r2SCAN+rVV10 run on Li2NiF6 [P42/mnm] finished: volume = 9.7 Å3/atom
r2SCAN+rVV10 run on K2 S2 [P-62m, hexagonal] finished: formation energy from the elements = -1.12 eV/atom [measured: formation enthalpy = -432 kJ/mol (powder, 298.15 K, National Bureau of Standards selected value from evaluated thermochemical measurements)]
r2SCAN meta-GGA run on CaPtBi [F-43m] finished: volume = 25.7 Å3/atom
r2SCAN meta-GGA run on B6 Mo1 Os1 V1 [P3m1, trigonal], NM calculation finished: bulk modulus K = 311 GPa
r2SCAN meta-GGA run on Be2 Eu1 Rh2 [I4/mmm, tetragonal] finished: formation energy from the elements = -0.52 eV/atom
r2SCAN meta-GGA run on Be1 Ga2 Mn4 Ti1 [I4₁/amd, tetragonal] finished: DOS at E_F = 0.42 per eV per atom
r2SCAN+rVV10 run on Ba1 Hg1 Se2 [C2/m, monoclinic] finished: magnetic moment = 0.00 μB/atom
r2SCAN meta-GGA run on Ag1 Au1 Cs2 S2 [Pmma, orthorhombic] finished: volume = 33.8 Å3/atom
r2SCAN+D4 run on Cl8 H4 N2 S6 [C2, monoclinic] finished: energy relative to the most stable decomposition products = 192 meV per atom
r2SCAN meta-GGA run on Y3Pt4Ge4 [Immm] finished: D_calc = 10.86 g/cm3, cohesive energy = 5.66 eV/atom, DOS at E_F = 0.342 per eV per atom
HSE06 hybrid DFT run on La2Fe2O3S2 [I4/mmm] finished: calculated smallest direct band-gap energy E_g,dir = 2.94 eV
r2SCAN meta-GGA run on LiTaMoO6 [P-421m] finished: D_calc = 6.17 g/cm3, energy relative to the most stable decomposition products = 15 meV per atom, cohesive energy = 6.14 eV/atom
HSE06 hybrid DFT run on F2 O3 Sr2 Ti1 [P4/nmm, tetragonal] finished: calculated band gap E_g = 3.96 eV [measured: band gap = 3.36 eV (powder, 295 K, diffuse reflectance)]
r2SCAN+rVV10 run on Cu1 F5 Tl1 [C2/c, monoclinic] finished: maximum magnetic moment on an individual atom = 0.76 Bohr magnetons, magnetization = 0.00 T, E(lowest non-FM order) − E(FM) = -24 meV per magnetic atom
r2SCAN+U run on Ba1 Co2 O4 [P2₁2₁2₁, orthorhombic] finished: magnetic moment = 0.00 μB/atom
r2SCAN meta-GGA run on CsSrBi [Pnma] finished: volume = 46.5 Å3/atom
r2SCAN meta-GGA run on Mg1 Ni1 Y1 [Cmcm, orthorhombic] finished: magnetic moment = 0.00 μB/atom
HSE06 hybrid DFT run on Lu1 N2 Sc1 [R-3m, rhombohedral] finished: calculated smallest direct band-gap energy E_g,dir = 1.73 eV
r2SCAN meta-GGA run on NiBeB [Pnma], no spin finished: volume = 8.0 Å3/atom
r2SCAN+U+rVV10 run on CsVMoCl6 [P3m1] finished: D_calc = 2.95 g/cm3
r2SCAN meta-GGA run on B5 C1 K1 [I4/mmm, tetragonal] finished: shear modulus of elasticity = 132.8 GPa, modulus of elasticity in tension = 310 GPa
PBEsol+DMFT at 600 K with a fixed double counting, paramagnetic run on Mn3Ti3O8 [P21/c], double counting: fixed, kelvin: 600 finished: maximum persistent local magnetic moment along one axis in the paramagnetic state (DMFT) = 4.8 Bohr magnetons, maximum instantaneous local moment along a single axis (DMFT) = 4.79 Bohr magnetons
r2SCAN meta-GGA run on K5 Rb1 S3 [Imm2, orthorhombic] finished: calculated band gap E_g = 2.64 eV
r2SCAN+rVV10 run on Cu1 O4 Y2 [Cmce, orthorhombic] finished: maximum magnetic moment on an individual atom = 0.50 Bohr magnetons, magnetization = 0.00 T, E(lowest non-FM order) − E(FM) = -83 meV per magnetic atom